Calculated properties

Q: What does PBEsol give for Au2NiSn in P4/mmm, No. 123 (remark: without LO-TO splitting)?
A: The ω_max(Γ) is 162 1/cm.

Task: estimate the MACE-MPA-0 (machine-learned potential) result for Ba2SiGeO6 in P2_1, No. 4.
Answer: formation enthalpy -2.8 eV atom⁻¹

Q: What does LDA give for NbCd3 in Pm-3m, No. 221?
A: The volume per atom is 18 Å^3/atom.
As measured, NbCd3 (Pm-3m) has a volume of 18.72 Å³/atom (diffraction).

Task: estimate the r2SCAN result for Sn3Si4C3 in R3m, No. 160 (+3% biaxial strain in the (0001) plane, other dimensions held) (remark: doubtful: the k-mesh, or the interpolation on it, may be too coarse).
Answer: lowest q = 0 optical phonon frequency ν_opt (minus sign if imaginary) 45.00 1/cm

Q: What does r2SCAN give for W2ZrTiN4 in P3m1, No. 156?
A: The density of electronic states g(E) within roughly 0.2 eV on either side of the Fermi level is 0.463 states/eV per atom.

Q: What does HSE06 give for SrLaAg2Pb2 in P-3m1, No. 164?
A: The formation enthalpy is -0.5 eV atom⁻¹.

Task: estimate the PBEsol result for Pb4MgS4Se in R-3m, No. 166 (remark: without LO-TO splitting).
Answer: ω_max(Γ) 270 1/cm

Task: estimate the HISS result for Ba2SrLa3Ca6 in I4mm, No. 107.
Answer: calculated energy gap 0.0 eV

Q: What does r2SCAN give for Li2CdSnS4 in I-42m, No. 121 (+3% biaxial strain in the (001) plane, other dimensions held)?
A: The calculated energy gap is 2.2 eV.
In the lab, unstrained Li2CdSnS4 (Pmn21) shows an optical gap of 3.26 eV (diffuse-reflectance spectroscopy).

Task: estimate the PBEsol result for Ba2Sr3Pd in Immm, No. 71.
Answer: θ_D from elastic constants 140.5 K

Task: estimate the PBEsol result for CdHg3Te4 in I-42m, No. 121 (at 1 GPa) (remark: without LO-TO splitting).
Answer: ω_max(Γ) 156 1/cm

Q: What does r2SCAN+D3(BJ) give for Sn3GeS2Se6 in P3m1, No. 156 (+2.4% uniaxial strain along [1-100], other dimensions held)?
A: The energy relative to the unstrained structure is 5.004 meV per atom and the applied uniaxial stress (σ > 0 for tension) is 2.644 GPa.